Simulation summary

Compound  Symmetry  Case  Functional  Remark  Result  measured
SnCdNaRbCl₆  R3, #146  -  GGA-PBEsol  -  K0 27 GPa  -
ordered Ga₀.₄Al₀.₆N  I4/mmm, #139  at 8 GPa  PBE0  -  computed electronic band gap 4.36 eV  Ga0.4Al0.6N (alloy, P63mc): band gap 5.0 eV (film, 10 K, band-edge photoluminescence peak)
ordered Ba₀.₅Sr₀.₅Te  P4/mmm, #123  +2% uniaxial strain along [001]  r2SCAN meta-GGA  -  mean transverse strain ε_trans -0.228 %  -
AlGa₂BP₄  P4̄2m, #111  -  GW (G₀W₀@r2SCAN)  -  computed smallest direct gap 1.994 eV  -
Ga₃AlZn₄Y₂  C222, #21  -  r2SCAN meta-GGA  -  E_f -0.48 eV/atom  -
GeSi₄C  Imm2, #44  -  LDA+SOC  -  computed electronic band gap 0.00 eV  -
Mg2Pb3S5  R-3m  +2% uniaxial strain along [1-100], other dimensions held  r2SCAN meta-GGA  -  softest optical mode frequency at q = 0 (negative if unstable) 34.33 cm⁻¹  -
LiGeNO  Pmmn, #59  -  r2SCAN meta-GGA  -  lattice constant a 2.874 Å; length of lattice vector b 4.019 Å; unit-cell edge length c 5.996 Å; crystallographic density Dx 5.255 g cm⁻³; average nearest-neighbour interatomic distance 1.975 Å; average distance from Ge to its 6 nearest neighbors 1.982 Å  -
MnMg₃Se₂Te₂  R3m, #160  -  LDA+U  not the ground state  harmonic mean of the directional hole effective masses 0.349 m0; largest atomic spin magnetic moment 4.543 Bohr magnetons  -
Ga₂ZrSi  P4/mmm, #123  -  HSE06 hybrid DFT  -  computed electronic band gap 0.00 eV  -
V2TiWS8  Pmm2  -  vdW-DF2  -  density of electronic states g(E) within roughly 0.4 eV on either side of the Fermi level 0.496 states/eV per atom; electron spin polarization in an energy window around EF 21.33 %; largest atomic spin magnetic moment 0.852 Bohr magnetons  -
AgRu₂  R32, #155  -  WC  -  density of electronic states g(E) within roughly 0.2 eV on either side of the Fermi level 1.496 states/eV per atom  -